First-principles data

formula  space group  system  measured  theory  remark  result
beta-AuSe(010) surface  C2/m, #12  5.6 Å thick film  -  r2SCAN meta-GGA  -  DOS near E$_{F}$ (about ±0.2 eV) 0.442 states/eV per atom
CdHg2ZnS4  Cm  (010) surface, 6.2 Å film  -  HSE06@PBE  -  VBM depth below vacuum 6.5 eV
YSc$_{5}$In$_{2}$N$_{8}$  R3m, #160  silicon substitutional on nitrogen (Si$_\text{N}$) (site 7 of 8), 1 out of 24  -  optB88-vdW  doubtful: it includes the strain energy of another functional's geometry  ΔE$_{sub}$ 5.7 eV
PaSO  F$\bar{4}$3m, #216  arsenic substitutional on sulfur (As$_\text{S}$), 1 out of 8  -  r2SCAN meta-GGA  -  lattice parameter a 6.069 Å; average bond length at the dopant site (4 nearest neighbors) 2.737 Å; relative change in volume per atom 2.090 %
GaAlNAs(11$\bar{2}$0) surface  P3m1, #156  7.1 Å thick film  -  DFT (PBEsol)  -  electron affinity (EA) 4.5 eV
AlTaO$_{4}$(001) surface  P2/c, #13  7.3 Å thick film  -  DFT-LDA  -  theoretical lowest direct band-gap energy E$_{dir}$ 2.925 eV
CsPbBr$_{2}$Cl  P4/mmm, #123  -  -  DFT-LDA  -  CBM effective mass 0.17 mₑ
Mg$_{3}$In$_{2}$SiO$_{8}$  P1, #1  neutral indium monovacancy (V$_\text{In}$) (site 1 of 2), 28 atoms per supercell  -  AM05  -  theoretical widest gap in the density of states around E$_{F}$ 2.302 eV; theoretical electronic gap between occupied and empty levels 0.000 eV
ZB GaAs  -  -  volume = 22.59 Å³/atom (diffraction)  PET-MAD-S 1.6 (machine-learned potential)  -  average volume per atom 23 Å³/atom
PbCdTe$_{2}$  R3m, #160  isolated sheet, 2-layer  -  PBE+D3(BJ)  -  mean nearest-neighbour distance 2.886 Å; vertical height h between the lowest and highest atoms 13.76 Å; mean interlayer spacing ⟨d⟩ 8.387 Å
ordered TiSi$_{0.5}$Ge$_{0.5}$(010) surface  P$\bar{6}$m2, #187  3.5 Å thick film  -  DFT (PBEsol)  -  work function Φ 4.5 eV
rhombohedral CsGeBr$_{3}$(11$\bar{2}$0) surface  -  8.0 Å thick film  -  PBE+D3  -  VBM depth below vacuum 5.8 eV